DFT results

| compound | space group | system | theory | remark | ω_max(Γ) [cm-1] | experiment |
|---|---|---|---|---|---|---|
| AlNi2V | Fm-3m, No. 225 | - | r2SCAN meta-GGA | without LO-TO splitting | 340 | - |
| B2 CoFe | - | +1.2% equibiaxial strain in (110) | MEAM (force field) | without LO-TO splitting | 290 | - |
| cubic perovskite FeO3Sr | Pm-3m, No. 221 | uniaxial [001] strain of +4.5%, laterally clamped | HSE06 hybrid DFT | without LO-TO splitting | 509 | unstrained FeO3Sr (cubic perovskite, Pm-3m): highest zone-centre phonon 559 cm⁻¹ (300 K, far-infrared ellipsometry) |
| Ag2AlCu2 | I4/mmm, No. 139 | - | PET-MAD-S 1.6 (machine-learned potential) | without LO-TO splitting | 288 | - |